Calculated properties

zinc-blende BeSe by HSE06 -> computed band gap 3.48 eV [expt.: band gap 4.0 eV]
orthorhombic titanium rhenium fluoride TiReF₈ [Cmmm] by r2SCAN -> magnetization M 0.00 μB/atom
tetragonal V₂BaH₅O [I4₁md] by r2SCAN -> computed smallest direct gap 0.20 eV
trigonal lithium magnesium chromium oxide Li₂MgCr₂O₈ [P-3], ion: Li, by: vacancy by the learned potential PET-MAD (on structures that it relaxed and DFT didn't) -> MLIP energy barrier for lithium migration via the vacancy mechanism 0.55 eV, Li vacancy migration barrier for 3D diffusion (machine-learning potential) 1.52 eV
orthorhombic strontium iron oxide Sr₂FeO₄ [Cmce] by r2SCAN+U (remark: the magnetic order is undecided) -> largest atom-resolved magnetic moment 3.39 μ_B, magnetization 0.50 T, E(lowest non-FM order) − E(FM) 1 meV per magnetic atom [expt.: Sr2FeO4 (I4/mmm): ordered moment 3.5 μB (for Fe, the largest in a cycloid that falls to 1.9 μB, at 1.8 K, by neutron diffraction, on a powder)]
Na3LaSb2 [P-3m1] by r2SCAN+rVV10 -> volume per atom 27.9 Å³ per atom
TlSr2TaO6 [I4/m] by r2SCAN -> magnetization M 0.00 μB/atom
cubic thallium silver magnesium fluoride TlAgMg₂F₆ [Fm-3m] by r2SCAN -> formation energy from the elements -2.91 eV atom⁻¹
orthorhombic cesium lead vanadium oxide CsPbVO₄ [Pnma] by r2SCAN -> volume per atom 18.5 Å³ per atom
NbCoSi [F-43m] by HSE06 -> computed band gap 1.57 eV
AgTiF6 [P-1] by r2SCAN+U -> volume per atom 13.9 Å³ per atom [expt.: volume 14.10 Å³/atom (diffraction)]
tetragonal ZnK₂SiO₄ [I-4] by r2SCANh -> volume per atom 14.3 Å³ per atom
orthorhombic lead iron oxide PbFe₂O₄ [Ama2], double counting: following, kelvin: 600 by PBEsol+DMFT at 600 K, paramagnetic -> computed paramagnetic-phase band gap from dynamical mean-field theory 3.6 eV, max. long-lived local moment mz (DMFT, PM phase) 4.7 μ_B, highest DMFT-calculated instantaneous local moment along the quantization axis 4.69 μ_B
cubic Li₆NBr₃ [Fm-3m] by r2SCAN -> volume per atom 18.0 Å³ per atom [expt.: volume 17.59 Å³/atom (diffraction)]
3R-CrAgO₂, start: r²SCAN by spin-polarised G0W0@r2SCAN -> energy separation from the CBM up to the lowest empty d state in one-shot GW on r2SCAN 0.00 eV
ScZrTi2N5 [Cm] by the RPA on the volume (on PBEsol's orbitals) -> V_RPA 12.39 Å³ per atom
tetragonal MgLi₂GeSe₄ [I-42m] by HSEsol -> computed smallest direct gap 2.75 eV, calculated density 3.78 g/cc, formation energy with respect to competing phases 13 meV per atom [expt.: MgLi2GeSe4 (orthorhombic): density 3.686 g/cm³ (single crystal, 153 K, calculated from X-ray cell)]
NaH2IO5 [P-1] by r2SCAN+rVV10 -> calculated density 3.95 g/cc, formation energy with respect to competing phases 80 meV per atom, cohesion energy 3.23 eV atom⁻¹
monoclinic GeWO₃ [C2/m] by r2SCAN+rVV10 -> volume per atom 13.5 Å³ per atom
KInI4 [I222] by r2SCAN -> magnetization M 0.00 μB/atom
hexagonal antiperovskite Ba₃SbN by HSE06 -> computed smallest direct gap 1.50 eV, calculated density 5.46 g/cc, formation energy with respect to competing phases -121 meV per atom
hexagonal Sb₂Te [P-3m1] by r2SCAN+D4 -> volume per atom 32.0 Å³ per atom
tetragonal AgBaTeF [P4/nmm] by r2SCAN+rVV10 -> formation energy from the elements -2.21 eV atom⁻¹
tetragonal radium barium chloride RaBa₂Cl₆ [I4/mmm] by r2SCAN0 -> formation energy from the elements -3.00 eV atom⁻¹
Cs2Li2Al3Cl13 [P1] by r2SCAN+rVV10 -> formation energy from the elements -2.05 eV atom⁻¹
rhombohedral PbGe₇Te₈ [R3m] by r2SCAN+rVV10 -> formation energy from the elements -0.08 eV atom⁻¹
cubic osmium germanide OsGe₂ [Fm-3m] by PBE -> volume per atom 17.7 Å³ per atom
tetragonal zirconium niobium silicide Zr₃Nb₂Si₄ [P4₁2₁2] by r2SCAN -> calculated density 6.13 g/cc, formation energy with respect to competing phases -10 meV per atom, cohesion energy 6.34 eV atom⁻¹, D(EF) 0.17 per eV per atom
monoclinic LiAlC₂O₆ [C2/c] by r2SCAN+rVV10 -> volume per atom 9.0 Å³ per atom
orthorhombic niobium cobalt germanide NbCoGe [Pnma] by r2SCAN -> calculated density 8.89 g/cc, formation energy with respect to competing phases 93 meV per atom, cohesion energy 5.43 eV atom⁻¹, D(EF) 0.32 per eV per atom
triclinic TiPO₃F₃ [P-1] by r2SCAN+rVV10 -> volume per atom 12.9 Å³ per atom
orthorhombic magnesium cadmium sulfide MgCdS₂ [Cmmm] by r2SCAN+rVV10 -> volume per atom 24.7 Å³ per atom